DFT results

Ag$_{5}$In$_{2}$Cl$_{12}$ in No. 2; DFT-r2SCAN (remark: the magnetic order is undecided); net magnetization 0.00 μB/atom
Ba$_{3}$Sn$_{2}$ in No. 127, (110) facet; r2SCAN+rVV10; work function Φ 2.33 eV
LiCa$_{4}$B$_{3}$N$_{6}$ in No. 229, (321) facet; DFT-r2SCAN (remark: may be polar); surface energy γ 1.36 J/m²
C54 titanium disilicide in No. 70; DFT-r2SCAN; elastic shear modulus 123 GPa; E 290 GPa; vs measured: shear modulus 116.9 GPa (single crystal, Hill average of Nakamura's measured elastic constants), Young's modulus 258.9 GPa (293 K)
HfMoO4 in P2/c; r2SCAN0; calculated min. direct gap 3.03 eV; mass per unit volume 7.99 g/cm³; energy relative to competing phases 58 meV/atom
Sb$_{3}$AsTe$_{6}$ in No. 160; r2SCAN+D4 with independent particles and HSE06's gap, where absorption reaches 1 per μm (remark: by direct transitions alone, 0.08 eV above the indirect gap); optical absorption edge taken at α = 1 μm⁻¹ 0.53 eV
ordered SrHf$_{0.75}$Ti$_{0.25}$O$_{3}$ in No. 2; DFT-r2SCAN; r2SCAN phonon thermal conductivity in the a direction at 300 K from Boltzmann transport theory 2.53 W/(m·K); lattice thermal conductivity along the b axis at 300 K (BTE, r2SCAN) 2.63 W/(m·K); r2SCAN BTE lattice thermal conductivity along c at 300 K 2.56 W/(m·K); Λ at κ$_{cum}$/κ$_{L}$ = 0.5 (r2SCAN phonon BTE, 300 K) 5.0 nm; direction-averaged phonon thermal conductivity of the isotopically pure crystal at 300 K from the Boltzmann transport equation with r2SCAN 2.57 W/(m·K); 4ph scattering rate Γ$_{4ph}$ normalised by the total rate for heat-carrying modes at 300 K (BTE with r2SCAN force constants) 16.0 %
Ti$_{2}$MoIr in No. 225; the bands' velocities (r2SCAN, with PBEsol's spin-orbit correction); r2SCAN plasma frequency 5.17 eV
Mg$_{3}$Nb$_{6}$O$_{11}$ in No. 164; DD-r2SCANH with spin-orbit coupling; calculated energy gap 1.44 eV
Ba$_{5}$Bi$_{3}$O$_{11}$ in No. 38; DFT-r2SCAN; enthalpy of formation -2.10 eV atom⁻¹
NaCu$_{3}$TiSe$_{4}$ in No. 215; DFT-HSE06; volume 22.9 A^3/atom
BaZnOS in Cmcm; HISS; calculated electronic band gap at the HISS level 3.84 eV; calculated excess of the smallest direct bandgap over the fundamental bandgap at the HISS level 0.48 eV; vs measured: band gap 3.9 eV (powder, diffuse reflectance)
Ti$_{2}$CuGe$_{4}$ in No. 63, (151) facet; DFT-r2SCAN; surface energy γ 1.37 J/m²
La$_{5}$GaTe$_{4}$ in No. 87; r2SCAN+rVV10; hyperbolic bandwidth 0.00 eV; chroma C* 12; CIELAB lightness 60; a* (CIE 1976 L*a*b*) 4; b* value 11; smallest principal value of ħω_p 2.82 eV
Sc2TcGe2 in C2/m; DFT-r2SCAN; mass per unit volume 6.02 g/cm³; energy relative to competing phases 69 meV/atom; cohesive energy per atom 5.11 eV atom⁻¹; DOS at the Fermi level 0.47 per eV per atom
Sr$_{4}$PtCu$_{3}$ in No. 25; DFT-r2SCAN; hyperbolic bandwidth 0.00 eV; chroma C* 11; CIELAB lightness 78; a* (CIE 1976 L*a*b*) -1; b* value 11; smallest principal value of ħω_p 2.37 eV